Cd₃SeTe₂ (Imm2) by DFT (LDA) => shear modulus (Hill average) 14.75 GPa, Young's modulus (Hill average) 40.28 GPa, Poisson's ratio (Hill average) 0.365, longitudinal speed of sound in a polycrystal 3.429 km/s, transverse speed of sound in a polycrystal 1.580 km/s
Ga2PAs (P3m1) by DFT (LDA) => shear modulus (Hill average) 50.14 GPa, Young's modulus (Hill average) 124.7 GPa, elastic constant C11 154.7 GPa, elastic constant C12 51.41 GPa, elastic constant C13 34.07 GPa
Cu (Fm-3m) by CHGNet 0.3.0 (machine-learned potential) => shear modulus (Hill average) 31.10 GPa, Young's modulus (Hill average) 87.97 GPa, elastic constant C11 188.8 GPa, elastic constant C12 161.9 GPa, elastic constant C44 53.96 GPa, Poisson's ratio (Hill average) 0.414 [lab value: shear modulus = 48.3 GPa (293 K, 99.9% purity), Young's modulus = 130 GPa (fcc), C11 = 168.4 GPa (fcc), C12 = 122.1 GPa (fcc), C44 = 75.4 GPa (single crystal, 298 K, adiabatic), Poisson's ratio = 0.33 (polycrystal, cast)]
HfZrSnSiO8 (Pmmm) by MACE-MPA-0 (machine-learned potential) => shear modulus (Hill average) 92.48 GPa, Young's modulus (Hill average) 241.7 GPa, Poisson's ratio (Hill average) 0.306, longitudinal speed of sound in a polycrystal 7.185 km/s, transverse speed of sound in a polycrystal 3.796 km/s, elastic Debye temperature 555.9 K
Hf₄AlGa (P4/nbm) by PET-MAD-S 1.6 (machine-learned potential) => shear modulus (Hill average) 57.31 GPa, Young's modulus (Hill average) 142.3 GPa, highest zone-centre vibration of the computed cell 335.3 cm⁻¹, energy relative to the I422 order 1.595 meV/atom
zinc-blende SiGe by PET-OMat-S (machine-learned potential) => shear modulus (Hill average) 53.24 GPa, Young's modulus (Hill average) 128.3 GPa, energy relative to the P3m1 structure -1.32 meV/atom, Poisson's ratio (Hill average) 0.205, Vickers hardness (empirical estimate) 8.039 GPa, longitudinal speed of sound in a polycrystal 6.135 km/s
Rh₂NiCu₂ (Immm) by SevenNet-0 (machine-learned potential) => shear modulus (Hill average) 55.28 GPa, Young's modulus (Hill average) 151.8 GPa, Poisson's ratio (Hill average) 0.373, longitudinal speed of sound in a polycrystal 5.181 km/s, transverse speed of sound in a polycrystal 2.328 km/s, elastic Debye temperature 334.6 K
TiTaNbC₃ (P3̄m1), P3̄m1-ordered, unlike-pair fraction 33% by PET-OMat-S (machine-learned potential) => shear modulus (Hill average) 177.3 GPa, Young's modulus (Hill average) 438.9 GPa, highest zone-centre vibration of the computed cell 681.1 cm⁻¹, energy relative to the P3m1 order 0.397 meV/atom
RuSbAs (Pmn2₁) by PET-OMat-S (machine-learned potential) => shear modulus (Hill average) 77.86 GPa, Young's modulus (Hill average) 194.0 GPa
In₄Se₃S (P3m1) by PET-MAD-S 1.6+D3(BJ) (machine-learned potential) => shear modulus (Hill average) 16.05 GPa, Young's modulus (Hill average) 40.93 GPa, elastic constant C11 72.02 GPa, elastic constant C12 25.63 GPa, elastic constant C13 13.43 GPa, elastic constant C33 39.68 GPa
rock-salt SnS (Fm3̄m) by DFT (r2SCAN) => shear modulus (Hill average) 33.42 GPa, Young's modulus (Hill average) 84.96 GPa, elastic constant C11 147.7 GPa, elastic constant C12 18.96 GPa, elastic constant C44 20.85 GPa, Poisson's ratio (Hill average) 0.271 [lab value: SnS (Pnma): shear modulus = 23.11 GPa (polycrystal, 97% dense, ultrasonic speeds), Young's modulus = 39.6 GPa (ultrasonic pulse echo), Poisson's ratio = 0.37 (ultrasonic pulse echo)]
Al2PSb (P-4m2) by SevenNet-0 (machine-learned potential) => shear modulus (Hill average) 24.54 GPa, Young's modulus (Hill average) 65.72 GPa, elastic constant C11 102.5 GPa, elastic constant C12 40.58 GPa, elastic constant C13 56.69 GPa, elastic constant C33 101.9 GPa
cubic CsCdCl₃ by DFT-PBE => shear modulus (Hill average) 14.17 GPa, Young's modulus (Hill average) 36.78 GPa, elastic constant C11 52.35 GPa, elastic constant C12 19.20 GPa, elastic constant C44 12.77 GPa
NbP (P63/mmc) by PET-OMAD-S (machine-learned potential) => shear modulus (Hill average) 104.2 GPa, Young's modulus (Hill average) 261.8 GPa, energy relative to the I41md structure 61.80 meV/atom, Poisson's ratio (Hill average) 0.256, longitudinal speed of sound in a polycrystal 6.933 km/s, transverse speed of sound in a polycrystal 3.972 km/s
RuCo3Ge2Si2 (Cm) by MACE-MPA-0 (machine-learned potential) => shear modulus (Hill average) 72.03 GPa, Young's modulus (Hill average) 190.5 GPa, Poisson's ratio (Hill average) 0.322, longitudinal speed of sound in a polycrystal 6.045 km/s, transverse speed of sound in a polycrystal 3.095 km/s, elastic Debye temperature 436.4 K
PdP₂ (C2/c) by SevenNet-l3i5 (machine-learned potential) => shear modulus (Hill average) 28.01 GPa, Young's modulus (Hill average) 75.03 GPa, Poisson's ratio (Hill average) 0.339, longitudinal speed of sound in a polycrystal 4.604 km/s, transverse speed of sound in a polycrystal 2.270 km/s, elastic Debye temperature 294.3 K
wurtzite AlP (P6₃mc) by GFN1-xTB (tight binding) => shear modulus (Hill average) 37.04 GPa, Young's modulus (Hill average) 94.19 GPa, elastic constant C11 122.7 GPa, elastic constant C12 48.27 GPa, elastic constant C13 33.95 GPa, elastic constant C33 140.7 GPa
HfSSe (P3m1) by PBE+D3(BJ) => shear modulus (Hill average) 27.43 GPa, Young's modulus (Hill average) 66.36 GPa, elastic constant C11 132.2 GPa, elastic constant C12 25.50 GPa, elastic constant C13 8.59 GPa
CdZnTe₂ (P3m1) by DFT (LDA) => shear modulus (Hill average) 19.07 GPa, Young's modulus (Hill average) 50.62 GPa, elastic constant C11 73.89 GPa, elastic constant C12 37.24 GPa, elastic constant C13 31.06 GPa
InAl₅ (P2/m) by MACE-MPA-0 (machine-learned potential) => shear modulus (Hill average) 15.80 GPa, Young's modulus (Hill average) 43.84 GPa
Be₁₂Ta (I4/mmm) by PET-OMat-S (machine-learned potential) => shear modulus (Hill average) 142.3 GPa, Young's modulus (Hill average) 316.4 GPa, elastic constant C11 367.3 GPa, elastic constant C12 -3.99 GPa, elastic constant C13 56.57 GPa, elastic constant C33 271.1 GPa [lab value: Young's modulus = 310 GPa (ceramic, 298 K)]
Cu4CdCaSn2S8 (P-42m) by PET-OMat-S (machine-learned potential) => shear modulus (Hill average) 15.79 GPa, Young's modulus (Hill average) 43.56 GPa, elastic constant C11 78.64 GPa, elastic constant C12 55.40 GPa, elastic constant C13 51.47 GPa, elastic constant C33 68.79 GPa
ZrNiGe (F4̄3m), in the unit cell of TiNiGe by MACE-MPA-0 (machine-learned potential) => shear modulus (Hill average) 91.71 GPa, Young's modulus (Hill average) 245.7 GPa, elastic constant C11 386.7 GPa, elastic constant C12 189.1 GPa, elastic constant C44 87.27 GPa
Mg₂SeTe (R3m) by WC => shear modulus (Hill average) 12.84 GPa, Young's modulus (Hill average) 34.90 GPa, elastic constant C11 62.99 GPa, elastic constant C12 33.09 GPa, elastic constant C13 28.65 GPa